DFT results

[PET-MAD-S 1.6 (machine-learned potential)] trigonal GaAl₂BAs₄ (space group #156) (remark: without LO-TO splitting): ω_max(Γ) = 619 cm-1
[GGA-PBEsol] rock salt AgCl, +1.6% biaxial strain in the (111) plane (remark: without LO-TO splitting): ω_max(Γ) = 119 cm-1 [expt.: unstrained AgCl (Fm-3m): highest zone-centre phonon = 119 cm⁻¹ (25 K, far-infrared reflection)]